compound & space group & system & functional & remark & result & experimental value \\
\hline
HfRu2IrO8 & Pmmm & neutral O vacancy (next to 1 Hf and 2 Ru), 24-atom cell, from the pure elements & SevenNet-0 (machine-learned potential) & - & defect formation enthalpy ΔH$_f$ 3.38 eV & - \\
monoclinic RhSi & P2$_1$/c & - & DFT (PBEsol) & - & D(E) averaged from about 0.2 eV below to about 0.2 eV above E$_F$ 0.097 states/eV per atom & - \\
SnPbSe2 & P4/mmm & - & DFT (PBEsol) & - & bulk modulus K 56 GPa & - \\
tetragonal YCuCoP$_2$ (100) surface & I-4m2 & 7.7 Å thick film & DFT (PBEsol) & - & D(E) averaged from about 0.2 eV below to about 0.2 eV above E$_F$ 0.568 states/eV per atom & - \\
γ′-Ni$_3$Al (111) surface & - & 6.1 Å thick film & DFT (PBEsol) & - & surface energy per unit area 2.19 J/m² & - \\
orthorhombic ordered Hf$_{0.25}$Ti$_{0.75}$O$_2$ & C222 & - & LDA+U & doubtful: it includes the strain energy of another functional's geometry & energy of mixing ΔE$_{mix}$ (reference states: TiO$_2$ and HfO$_2$, both in space group I41/amd) 15.75 meV per atom & - \\
trigonal Mg$_2$SnS$_3$ (10-10) surface & P-3m1 & 6.6 Å thick film & DFT (PBEsol) & - & surface energy per unit area 0.59 J/m² & - \\
orthorhombic Hg$_2$PbSn & Cmmm & - & r2SCAN meta-GGA & doubtful: it includes the strain energy of another functional's geometry & energy of mixing ΔE$_{mix}$ (reference states: Pb$_3$Sn and Hg$_3$Sn, both in space group C2/m) 1.062 meV per atom & - \\
orthorhombic FeTeS & Pmn2$_1$ & - & MACE-MPA-0 (machine-learned potential) & doubtful: it relaxed to a cell whose proportions differ from the given one's by over 8% & lowest q = 0 optical phonon frequency ν$_{opt}$ (minus sign if imaginary) 92.06 cm⁻¹ & - \\
tetragonal Ti$_2$RuAl & P4/mmm & Ga$_{\mathrm{Al}}$, x_Ga = 25% & WC & doubtful: the average over energy may be far from the value at the Fermi level itself, and can even change the other way & D(E) averaged from about 0.4 eV below to about 0.4 eV above E$_F$ 0.819 states/eV per atom & - \\
ZrO2 & - & (100) film, about 9 Å thick & DFT-LDA & - & EA 2.49 eV & - \\
ilmenite NaBiO$_3$ (11-20) surface & - & 8.4 Å thick film & r²SCAN+rVV10 & - & EA 5.89 eV & - \\
PtPdGe2 & Pmn21 & (100) surface, 7.3 Å film & vdW-DF-cx & - & D(E) averaged from about 0.4 eV below to about 0.4 eV above E$_F$ 0.461 states/eV per atom & - \\
R-Nb$_2$O$_5$ (100) surface & - & 6.5 Å thick film & HSE06@PBE & - & ionization potential (IP) 7.07 eV & Nb2O5 (phase not stated): ionisation energy 7.79 eV \\
rutile GeO$_2$ (100) surface & P4$_2$/mnm & 4.4 Å thick film & RPBE & - & EA 5.64 eV & - \\
Si2Se3S & C2 & - & GLLB-SC & - & hole conductivity effective mass (directional harmonic mean) 1.179 m_e & - \\
galena (PbS) & Fm-3m & neutral Pb-on-S antisite, 32-atom cell & DFT (PBE) & - & average outward displacement of the defect's nearest neighbors 0.126 Å; displacement d$_{max}$ of the most displaced host atom 0.126 Å & - \\
monoclinic Ti$_2$Nb$_5$ (110) surface & C2/m & 9.0 Å thick film & DFT (PBE) & - & average nearest-neighbor distance 2.692 Å; extent of the slab's atomic coordinates along the surface normal 7.845 Å; closest atom–atom distance 2.638 Å & - \\
orthorhombic FeNiB$_2$ & Pmn2$_1$ & - & DFT (PBE) & doubtful & D(E) averaged from about 0.2 eV below to about 0.2 eV above E$_F$ 0.365 states/eV per atom & - \\
rhombohedral ScGaO$_3$ (11-20) surface & R3c & 5.2 Å thick film & SevenNet-0 (machine-learned potential) & - & surface energy per unit area 1.14 J/m² & - \\
2H-TaS2 & P63/mmc & sheet, 5 layers & DFT-LDA & - & vacuum work function 6.21 eV & TaS2 (P63/mmc): work function 5.6 eV \\
CdTe & - & slab cut parallel to the (10-10) plane, roughly 12 Å in thickness, outermost Te sites occupied by Se & PBE0@PBE & - & calculated bandgap 2.40 eV & - \\
Cu & Fm-3m & (110) surface, 5.1 Å film & PBEsol+D3(BJ) & doubtful: it includes the strain energy of another functional's geometry & surface energy per unit area 2.82 J/m² & Cu (Fm-3m): mean surface energy 1.73 J/m² (at high temperature, in vacuum or inert gas, zero creep) \\
SnGeSe2 & Pmc21 & sheet, 1 layer & rev-vdW-DF2 & doubtful & ionization potential (IP) 4.89 eV & - \\
orthorhombic PdNiSi & Amm2 & - & SevenNet-0 (machine-learned potential) & doubtful: it relaxed to a cell whose proportions differ from the given one's by over 8%; without LO-TO splitting & highest phonon wavenumber at q = 0 (without LO–TO splitting) 418 cm⁻¹ & - \\
cuprostibite (Cu$_2$Sb) & - & neutral V$_{\mathrm{Cu}}$ (12-fold site), supercell size: 24 atoms & AM05 & - & D(E) averaged from about 0.4 eV below to about 0.4 eV above E$_F$ 0.332 states/eV per atom & - \\
Ta3AlC2 & P63/mmc & Fe substituting for Al, 25% Fe & r2SCAN meta-GGA & - & D(E) averaged from about 0.4 eV below to about 0.4 eV above E$_F$ 0.270 states/eV per atom; electron spin polarization in an energy window around E$_F$ 7.55 %; net magnetic moment of the simulation cell (spin only) 2.046 μB; maximum site-projected spin moment 2.300 μB & - \\
Pd4Al3Ge & R3 & - & r2SCAN meta-GGA & - & D(E) averaged from about 0.4 eV below to about 0.4 eV above E$_F$ 0.194 states/eV per atom & - \\
Na3SbSe2S2 & Fmm2 & - & PET-OMat-S (machine-learned potential) & - & V/N 25.8 Å3/atom & - \\
GeSi9C2 & P3m1 & - & GFN1-xTB (tight binding) & - & bulk modulus K 90 GPa & - \\
Li2GaAlO4 & C2/m & - & r2SCAN meta-GGA & - & electron effective mass m* 0.47 m_e & - \\
tetragonal KNaPdH$_4$ & I-4m2 & - & DFT (PBEsol) & - & V/N 15.7 Å3/atom & - \\